DFT-PBEsol predicts that TiGe (Pnma, orthorhombic) has a computed band gap of 0.00 eV.

DFT-PBEsol gives K4AuCl3 (Pm-3m) a volume of 32.0 Å³/atom.

DFT (r2SCAN) predicts that SnCoGe (F-43m, cubic) has a density of 8.131 g/cm³, a mean distance to the nearest neighbour of 2.551 Å, a lattice constant a of 5.891 Å and a mean distance from the Co site to its 8 nearest neighbours of 2.551 Å.

mBEEF predicts that Ag2PbSeTe2 (Cmc21, orthorhombic) has a volume of 32.7 Å³/atom.

HSE06+D3(BJ) gives tetragonal BiOI (P4/nmm) a computed band gap of 2.35 eV. Experimentally, it has a band gap of 1.7 eV (matlockite, approximate value).

HSEsol gives ZnAlAsS (R3m, rhombohedral) a computed smallest direct gap of 2.137 eV.

rMS-RPBEl predicts that AgCuAl2O4 (P-6m2) (+1% biaxial strain in the (0001) plane) has a volume of 10.9 Å³/atom.

OFR2 gives AgAlSe2 (P3m1) (-1.5% biaxial strain in the (0001) plane) a volume of 20.5 Å³/atom. In experiments on unstrained AgAlSe2 (I-42d), the volume is 23.83 Å³/atom (diffraction).

HSE06+BSE predicts that RbCdCl3 (rubidium cadmium trichloride) (P63/mmc, hexagonal) has a refractive index at 589 nm with excitons of 1.837. When RbCdCl3 (Pnma) is measured, the refractive index is 1.696 (powder, at 589 nm, middle principal value, grain immersion in white light).

DFT (r2SCAN) predicts that PbMoF6 (R-3, rhombohedral) (remark: doubtful: it relaxed to a cell whose proportions differ from the given one's by over 8%; without LO-TO splitting) has a highest zone-center phonon of 601 cm-1.

vdW-DF-cx predicts that chalcopyrite copper indium disulfide (I-42d, tetragonal) (-3% biaxial strain in the (001) plane) has a volume of 20.9 Å³/atom. When unstrained CuInS2 (I-42d) is measured, the volume is 21.22 Å³/atom (diffraction).

DFT (r2SCAN) gives ordered Ti0.5Zr0.5 (I4/mmm, tetragonal) a density of states within about 0.2 eV of the Fermi level of 1.443 states/eV per atom.

r²SCAN+rVV10 predicts that YBi3O4Se2 (Amm2) (+1% biaxial strain in the (001) plane, other dimensions held) has a computed band gap of 1.75 eV.

DFT (LDA) predicts that Sc2GaC (R3m, rhombohedral) (on the lattice of Ti2GaC) has a computed band gap of 0.00 eV.

hybrid DFT (HSE06) predicts that Na2LiWO3F3 (R3, rhombohedral) has a formation energy of -2.59 eV/atom.

MS1 predicts that ZrCuGaAl (Pmmm, orthorhombic) has a density of states within about 0.2 eV of the Fermi level of 0.360 states/eV per atom and a mean Fermi velocity of 5.894 10⁵ m/s.